Computed values

When Ni2LaP2 (I4/mmm) is calculated with DFT-LDA, the formation energy per atom is -1.09 eV per atom.
When PtGa3 (Pm-3n) is calculated with r2SCAN meta-GGA, the formation energy per atom is -0.24 eV per atom.
Experiment gives Lu (P63/mmc) a Debye temperature of 183.2 K (calorimetric, value at 0 K). When hexagonal close-packed lutetium is calculated with DFT (PBEsol), the Θ_D (elastic) is 200.4 K.
When AlIn2N3 (P-3m1) is calculated with DFT (PBEsol), the unit-cell parameter a is 3.143 Å, the lattice constant c is 7.782 Å, the crystallographic density D_x is 7.447 g/cc, the ⟨d_NN⟩ is 2.199 Å, the shortest N–X distance (X in the first shell) is 2.122 Å and the maximum first-shell N–neighbour separation r_max is 2.304 Å.
We ran PET-MAD-S 1.6 (machine-learned potential) on Al2CuAg (P3m1) and found that its Hill shear modulus is 38.63 GPa, its E_Hill is 102.5 GPa, its elastic stiffness c11 is 145.9 GPa, its elastic stiffness c12 is 70.80 GPa, its elastic stiffness c13 is 68.58 GPa and its elastic stiffness c33 is 179.2 GPa.
We ran r2SCAN meta-GGA on copper tantalum sulfide (I-42m) and found that its lowest zone-center optical phonon frequency (negative if imaginary) is 68.03 cm^-1.
We ran DFT (PBE) on ZB gallium arsenide (-3% isotropic strain within the (111) plane) and found that its strain energy is 21.46 meV/atom and its ⟨σ_∥⟩ (tension positive) is -4.951 GPa.
As measured, unstrained ZnO (P63mc) has a volume of 11.90 Å³/atom (293 K, diffraction). We ran DFT-LDA on wurtzite zinc oxide (P63mc) (+2.25% isotropic strain within the (0001) plane) and found that its volume per atom is 11.5 A^3/atom.
Measurements on CaF2 (Fm-3m) at ambient pressure find a volume of 13.59 Å³/atom (diffraction). We ran DFT (PBEsol) on CaF2 (Fm-3m) (at 5 GPa) and found that its volume per atom is 12.7 A^3/atom.
When zinc-blende SnGe (+3% isotropic strain within the (001) plane) is calculated with DFT (PBEsol), the volume per atom is 29.4 A^3/atom.
When PbMgSeTe (R3m) is calculated with DFT (PBEsol), the formation energy per atom is -0.71 eV per atom.
We ran WC on lanthanum hexaboride (Pm-3m) ([001] axis strained uniaxially by +3%) and found that its mean density of states in a window of roughly ±0.2 eV centred on E_F is 0.137 states/eV per atom.
We ran DFT (PBEsol) on Al2ScN3 (I-4m2) and found that its incompressibility is 179 GPa.
When InBPSb (P3m1) is calculated with DFT-LDA, the volume per atom is 21.0 A^3/atom.
When BaMg2P2 (P-3m1) is calculated with DFT (PBEsol), the volume per atom is 24.5 A^3/atom.
When W2N (I41/amd) is calculated with DFT (PBEsol), the lowest zone-center optical phonon frequency (negative if imaginary) is 107.8 cm^-1.